crystal & space group & system & method & remark & result & expt. \\
\hline
TiSc & Pmma & - & DFT (LDA) & - & density of states within about 0.4 eV of the Fermi level 1.382 states/eV per atom; energy of mixing from Ti and Sc in the P63/mmc structure 71.53 meV/atom & - \\
YHOSe & P2$_1$/m & - & AM05 & - & mean electronic relative permittivity 5.544; long-wavelength refractive index (mean over directions) 2.355 & - \\
BeZn3Te4 & I-42m & +2% biaxial strain in the (001) plane & OFR2 & - & calculated smallest direct gap 1.897 eV & - \\
Ni$_4$PdSc & F$\bar{4}$3m & - & DFT-PBEsol & - & volume 12 Å³ per atom & - \\
Mg$_3$CdSe$_2$STe & Cm & - & DFT (r2SCAN) & without LO-TO splitting & highest zone-center phonon frequency 306 cm⁻¹ & - \\
CaAu2Se2 & P-3m1 & - & DFT-PBEsol & - & calculated band gap 0.0 eV & - \\
MgCu2Zn4 & I4/mmm & - & DFT (LDA) & - & calculated band gap 0.0 eV & - \\
WC-type MoN & P-6m2 & - & DFT (r2SCAN) & - & density of states within about 0.2 eV of the Fermi level 0.535 states/eV per atom; mean Fermi velocity 6.437 10⁵ m/s; shear modulus (Hill average) 180.8 GPa; Young's modulus (Hill average) 466.3 GPa; elastic constant C11 637.4 GPa; elastic constant C12 182.7 GPa & MoN (P63mc): shear modulus 190 GPa (ultrasonic sound velocities) \\